Computed values

Within r2SCAN+DMFT at 600 K with a fixed double counting, cubic BaMoO3 (double counting: fixed, bands: r2scan, kelvin: 600) is found to have a magnetic-ion contribution to the states at the poorer edge of the DMFT gap (0 if there is no gap or a wide band sets it) of 0.00 %.
Ba2ZrPoO6 (Fm-3m) was studied in r2SCAN meta-GGA, where its average volume per atom equals 16.0 Å3/atom.
Within r2SCAN+rVV10, FeSc2RuTe6 (Pm) is found to have a density ρ of 6.32 g/cm^3, an energy relative to the most stable decomposition products of 143 meV per atom, a cohesive energy of 4.23 eV per atom and a density of states at the Fermi level of 0.32 per eV per atom.
Within r2SCAN meta-GGA, Fe3Ru3Ag (P3m1) is found to have a max. atomic moment of 2.99 μ_B, a saturation magnetisation μ_0M_s of 0.00 T, an absolute value of the spin polarization at E_F of 0.00 % and an energy of the lowest non-ferromagnetic order relative to the ferromagnetic state of -162 meV per magnetic atom.
Within r2SCAN meta-GGA, CsLiMgH4 (Pm) is found to have an average volume per atom of 15.2 Å3/atom.
Within r2SCAN+U, Na6Co4O9Cl (Cm) is found to have a density ρ of 3.63 g/cm^3 and a density of states at the Fermi level of 0.221 per eV per atom.
Within r2SCAN+rVV10, Mg2CoSe3 (Pmm2) is found to have a magnetic moment per atom of 0.00 μB per atom.
VNi8As2 (Immm) was studied in DFT (PBEsol), where its K_0 equals 201 GPa.
LuFe4Si2 (Pnnm) was studied in r2SCAN meta-GGA, where its heat of formation equals -0.39 eV per atom.
Within r2SCAN+D4, PoTe2 (P-3m1) (remark: with spin-orbit coupling) is found to have an energy relative to the most stable decomposition products of 66 meV per atom.
In2B3 (Fm-3) was studied in r2SCAN meta-GGA, where its magnetic moment per atom equals 0.00 μB per atom.
Within r2SCAN+rVV10, SrAu2O4 (I4_1/a) is found to have an average volume per atom of 13.8 Å3/atom. As measured, it has a volume of 13.88 Å³/atom (diffraction).
Within r2SCAN+rVV10, Mo2CoAs3 (C2/m) (remark: the magnetic order is undecided) is found to have a max. atomic moment of 1.01 μ_B, a saturation magnetisation μ_0M_s of 0.13 T, an absolute value of the spin polarization at E_F of 5 % and an energy of the lowest non-ferromagnetic order relative to the ferromagnetic state of 3 meV per magnetic atom.
Within r2SCAN+rVV10, Y2TaTe5 (P-1) (remark: the magnetic order is undecided) is found to have a max. atomic moment of 0.39 μ_B, a saturation magnetisation μ_0M_s of 0.01 T and an absolute value of the spin polarization at E_F of 10 %.
SrZnTe2 (Cc) was studied in r2SCAN meta-GGA, where its heat of formation equals -1.27 eV per atom.
Within r2SCAN meta-GGA, LuScCr4Si4 (P4/mmm) is found to have an average volume per atom of 16.0 Å3/atom.